DFT results

| compound | symmetry | case | method | remark | result | measured |
|---|---|---|---|---|---|---|
| CrCo2 | #139 | - | DFT (PBEsol) | - | volume 10.3 Å³ per atom | - |
| Sn3Si3C4Ge2 | #8 | +2% equibiaxial strain in (001) | PET-OMAD-S (machine-learned potential) | - | energy relative to the unstrained cell 8.825 meV/atom; mean in-plane stress, positive in tension 4.187 GPa | - |
| WReSe4 | P-6m2 | - | DFT (PBEsol) | doubtful: it includes the strain energy of another functional's geometry | energy of formation -0.35 eV per atom | - |
| TiIrO4 | #65 | uniaxially strained by -1% along [001] | DFT (PBEsol) | - | density of states within about 0.2 eV of the Fermi level 0.366 states/eV per atom; energy relative to the unstrained cell 1.303 meV/atom; uniaxial stress, positive in tension -3.953 GPa | - |
| In2SeS | #160 | - | PET-OMat-S+D3(BJ) (machine-learned potential) | - | elastic constant C44 7.10 GPa; Poisson's ratio (Hill average) 0.294 | - |
| MnHg2O3 | Pmmn | - | PBE+U | - | volume 15.6 Å³ per atom | - |
| γ-silicon nitride | #227 | -0.5% equibiaxial strain in (001) | DFT (PBE) | without LO-TO splitting | top optical phonon 944 cm⁻¹ | unstrained Si3N4 (beta, P63/m): highest zone-centre phonon = 1045 cm⁻¹ (ceramic, 300 K, micro-Raman) |
| LiNi2F6 | #102 | - | PBE+U | - | largest spin moment on one atom 2.340 μB | - |